Calculated properties

TmAu3 [Pmmn, orthorhombic] by vdW-DF3-opt2 → energy of formation -0.77 eV/atom
Ti2Ag [I4/mmm] by PBEsol → lattice constant a 2.896 Å, lattice constant c 11.865 Å; vs measured: a = 2.95 Å (MoSi2 type (C11b))
D022 VPt3 by PBEsol → volume 14.4 Å³/atom; vs measured: volume = 14.36 Å³/atom (diffraction)
hedenbergite (CaFeSi2O6) by vdW-DF-cx → energy of formation -2.61 eV/atom; vs measured: formation enthalpy = -2838 kJ/mol, or -2.9413 eV/atom (hedenbergite, 298 K)
pyrite-type SiAs2 [Pa-3] by r2SCAN → volume 18.5 Å³/atom; vs measured: volume = 18.21 Å³/atom (diffraction)
filled skutterudite PrRu4P12 by r2SCAN+rVV10 → volume 15.4 Å³/atom
GdPd [Cmcm] by AM05 → lattice constant a 3.715 Å, lattice constant b 10.535 Å, lattice constant c 4.515 Å; vs measured: a = 3.736, b = 10.55, c = 4.548 Å (diffraction, on the paper's own axes)
1:2 ordered perovskite barium magnesium niobium oxide by r2SCANh → calculated band gap 4.15 eV
2H-SnS2 [P-3m1] by r2SCAN0 → bulk modulus 26 GPa; vs measured: bulk modulus = 27.9 GPa
alpha-rhodium sesquioxide by HSE06+D3 → volume 10.2 Å³/atom
mullite-type BiMn2O5, using the r²SCAN-D3 relaxed structure by HSE06 (remark: on the structure from r²SCAN+D3) → electronic permittivity 6.36
ScRh3 [Pm-3m, cubic] by r2SCAN0 → net moment 0.00 μB/atom